Calculated properties

[PET-OMat-S (machine-learned potential)] Eu1 O4 Sr1 V1 (space group #107), -2% [100] uniaxial strain: average volume per atom = 13.5 Å3/atom
[DFT (PBE)] RuNbO4 (space group Cmmm), +1.6% biaxial strain in the (100) plane: average volume per atom = 11.7 Å3/atom
[DFT (r2SCAN)] CuAu-I-type Ga₂AsSb, (001) in-plane biaxial strain of +1.2%: average volume per atom = 26.1 Å3/atom
[DFT (PBEsol)] Al2 Cu1 Ni2 Ru1 (space group #115), under 10 GPa: average volume per atom = 13.9 Å3/atom
[DFT (PBEsol)] zincblende MnTe, under 3 GPa: average volume per atom = 27.7 Å3/atom [experiment: MnTe (P63/mmc) at ambient pressure: volume = 25.20 Å³/atom (diffraction)]
[PET-OMat-S (machine-learned potential)] MnP-type PtSi, (001) in-plane biaxial strain of -3.6%: average volume per atom = 14.8 Å3/atom [experiment: unstrained PtSi (Pnma): volume = 14.79 Å³/atom (diffraction)]
[DFT-LDA] W5MoN6 (space group P-6m2), at 5 GPa: average volume per atom = 9.8 Å3/atom
[DFT-LDA] cubic GeTe (space group Fm-3m): average volume per atom = 26.0 Å3/atom [experiment: volume = 27.27 Å³/atom (diffraction)]
[MACE-MPA-0 (machine-learned potential)] ReMoO6 (space group Pmm2), -1.5% uniaxial strain along [010]: average volume per atom = 14.0 Å3/atom
[PET-OMat-S (machine-learned potential)] NaGeI3 (space group P21/m): average volume per atom = 41.8 Å3/atom
[DFT (PBEsol)] GaAl7P8 (space group Pm), +2% uniaxial strain along [010]: average volume per atom = 20.6 Å3/atom
[PBE+D3] Al4 As1 P2 Sb1 (space group #25), under 3 GPa: average volume per atom = 22.4 Å3/atom
[DFT-LDA] Au4 V1 (space group #87): average volume per atom = 16.1 Å3/atom
[optB88-vdW] 3R-NbSe₂, (0001) in-plane biaxial strain of -3%: average volume per atom = 21.9 Å3/atom [experiment: unstrained NbSe2 (R3m): volume = 21.62 Å³/atom (diffraction)]
[DFT (PBEsol)] L10 FeNi (space group #123), (001) in-plane biaxial strain of -1%: average volume per atom = 10.6 Å3/atom [experiment: unstrained FeNi (P4/mmm): volume = 11.49 Å³/atom (diffraction)]
[DFT (r2SCAN)] O6 Pb2 Sc1 Ta1 (space group #123), Pmmm initial structure: average volume per atom = 13.5 Å3/atom